Computed values

Q: What does SCAN+rVV10 give for PtNi3 (space group I4/mmm) (spins alternating (100) planes)?
A: The total magnetic moment per atom is 0.0 Bohr magnetons per atom.
As measured, Ni0.75Pt0.25 (alloy) has a saturation moment per atom of 0.44 μB.

Task: estimate the TASK result for In4AlN4Sb (space group R3m).
Answer: density of electronic states g(E) within roughly 0.2 eV on either side of the Fermi level 0.119 states/eV per atom

Task: estimate the PET-OMAD-S+D3(BJ) (machine-learned potential) result for triclinic C₂₀H₁₉NO₄ (space group P1̄).
Answer: atomic volume 9 Å3/atom
As measured, it has a volume of 9.79 Å³/atom (173 K, diffraction).

Task: estimate the HSE06 hybrid DFT result for delafossite LaCuO2 (space group R-3m) (+3% biaxial strain in the (11-20) plane).
Answer: length of lattice vector c 17.55 angstrom, crystallographic density D_x 5.196 g/cm^3, mean nearest-neighbour distance 1.993 angstrom, smallest first-neighbour distance of copper 1.840 angstrom, largest Cu–ligand distance in the first coordination shell 1.840 angstrom and strain perpendicular to the (112̄0) plane -2.355 %
In the lab, unstrained LaCuO2 (delafossite, R-3m) shows a = 3.833, c = 17.092 Å.

Q: What does DFT-LDA give for hexagonal Mn₃Ge (space group P6₃/mmc)?
A: The E_f is 0.0 eV per atom.

Q: What does SOGGA give for monoclinic PbHgSeTe (space group P2/m)?
A: The E_f is -0.2 eV per atom.

Q: What does r2SCAN meta-GGA give for tetragonal BaMn₂Sn₂ (space group I4/mmm)?
A: The E_f is -0.5 eV per atom.

Task: estimate the r2SCAN meta-GGA result for monoclinic BeCd₂Te₂Se (space group Cm).
Answer: electron effective mass 0.14 m₀